First-principles data

- ordered Mg0.25Cd0.5Zn0.25S in Pm, neutral vacancy on the S sublattice (VS) (next to 3 Cd and 1 Mg), 32-atom cell: PBEsol+D3 calculated largest spacing between adjacent energy levels near the Fermi level 2.240 eV, calculated E_LUMO − E_HOMO 2.240 eV
- BeO in P42/mnm, neutral Be vacancy, 32-atom cell: r2SCAN+rVV10 calculated largest spacing between adjacent energy levels near the Fermi level 7.338 eV, calculated E_LUMO − E_HOMO 0.000 eV [experiment: undoped BeO (bromellite, P63mc): band gap = 10.2 eV]
- MgZn2O3 in I-4m2, neutral vacancy on the O sublattice (VO) (next to 2 Mg and 2 Zn), 30-atom cell: HSE06@PBE calculated largest spacing between adjacent energy levels near the Fermi level 2.919 eV, calculated E_LUMO − E_HOMO 2.919 eV [experiment: MgZn2O3 (alloy, P63mc): band gap = 3.99 eV (film, optical transmission)]
- ordered Ga0.5Al0.5As0.5Sb0.5 in R3m, Pb substituting for Al (PbAl), 1 in 7: PBE calculated largest spacing between adjacent energy levels near the Fermi level 0.367 eV, calculated E_LUMO − E_HOMO 0.000 eV
- ordered MnSe0.5Te0.5 in Cm: LDA calculated largest spacing between adjacent energy levels near the Fermi level 0.986 eV, calculated E_LUMO − E_HOMO 0.986 eV [experiment: MnSe0.5Te0.5 (alloy, P63mc): band gap = 2.7 eV (film, UV-visible optical transmission)]
- ordered Mg0.8Zn0.2O in R-3m, neutral vacancy on the Mg sublattice (VMg) (site 1 of 2), 40-atom cell: LDA calculated largest spacing between adjacent energy levels near the Fermi level 3.406 eV, calculated E_LUMO − E_HOMO 0.000 eV
- La2Zr2O7 in Fd-3m: HSE06@PBE calculated largest spacing between adjacent energy levels near the Fermi level 5.713 eV, calculated E_LUMO − E_HOMO 5.713 eV
- HfSSe in P3m1, Cl substituting for Se (ClSe), 1 in 9: r2SCAN+D3(BJ) calculated largest spacing between adjacent energy levels near the Fermi level 1.162 eV, calculated E_LUMO − E_HOMO 0.000 eV